{"compound": "La3AgGeTe7", "space_group": "P63, hexagonal", "method": "r2SCAN+rVV10", "bulk modulus [GPa]": 46}
{"compound": "BaIr2Ge2", "space_group": "I4/mmm, tetragonal", "method": "DFT-r2SCAN", "bulk modulus [GPa]": 78}
{"compound": "wolframite-type MgWO4", "space_group": "P2/c", "method": "DFT-r2SCAN", "bulk modulus [GPa]": 149, "experiment": "bulk modulus = 160 GPa (wolframite, powder, high-pressure x-ray diffraction)"}
{"compound": "C7H8ClNO6", "space_group": "P-1, triclinic", "method": "r2SCAN+rVV10", "bulk modulus [GPa]": 17}
{"compound": "Ca(NH3)(H5BN)2", "space_group": "P21/c, monoclinic", "method": "r2SCAN+rVV10", "bulk modulus [GPa]": 16}
{"compound": "LiGaSe2", "space_group": "Pna21, orthorhombic", "method": "DFT-r2SCAN", "bulk modulus [GPa]": 39}
{"compound": "ZrTa2Nb6", "space_group": "C2/m, monoclinic", "method": "DFT-r2SCAN", "bulk modulus [GPa]": 166}
{"compound": "Fe3CoB4", "space_group": "Pm", "method": "DFT-r2SCAN", "bulk modulus [GPa]": 238}
{"compound": "CsRb2SiF7", "space_group": "P4/mbm, tetragonal", "method": "DFT-r2SCAN", "bulk modulus [GPa]": 31}
{"compound": "Sc2Fe6Ge3", "space_group": "P-62m, hexagonal", "method": "DFT-r2SCAN", "bulk modulus [GPa]": 112}
{"compound": "Mg4AgAu3", "space_group": "R-3m, rhombohedral", "method": "DFT-r2SCAN", "bulk modulus [GPa]": 86}
{"compound": "Ti2Ni3Rh3", "space_group": "Pmmm", "method": "DFT-r2SCAN", "bulk modulus [GPa]": 223}